Computed values

compound	space group	system	method	remark	result	experiment
Al7P2AsSb4	R3m	silicon replacing antimony (site 1 of 4), 1 in 16	DFT (r2SCAN)	doubtful: the moment doesn't fit the electron count, so bands are partly filled on this k-mesh	total magnetic moment per cell 0.553 μ_B; maximum site-projected spin moment 0.051 μ_B	-
NbRuO4	P-42_1m	fluorine replacing oxygen (next to 1 Nb and 2 Ru), 1 in 16	r2SCAN+D3(BJ)-ATM	-	N(E) within ~0.4 eV of EF 0.334 states/eV per atom	-
InHg2CuSe4	Cm	neutral copper vacancy, 32-atom cell	r2SCAN+rVV10	-	calculated HOMO-LUMO gap 0.000 eV	-
Ag2HgI4	I-42m	(101) surface, 5.7 Å film	DFT (LDA)	-	E_vac − E_VBM 6.08 eV	-
ZnMgO2	P4/nmm	gallium replacing zinc, 1 in 8	DFT (LDA)	-	calculated largest eigenvalue gap in the neighborhood of the Fermi level 1.529 eV; calculated HOMO-LUMO gap 0.000 eV	ZnMgO2 (alloy, P63mc): band gap 4.5 eV (film)
Ga5Ni4Ru	P4/mmm	(110) facet, 8.3 Å film	r2SCAN+rVV10	-	work function 4.89 eV	-
RaAl2Te4	I422	-	DFT (r2SCAN)	-	calculated largest eigenvalue gap in the neighborhood of the Fermi level 2.103 eV; calculated HOMO-LUMO gap 2.103 eV	-
NiRhF6	R-3	O substituting for F, 16.7% O	HLE17	doubtful: a missing or small moment may come from starting with too little spin, or none	total magnetic moment per cell 2.005 μ_B	-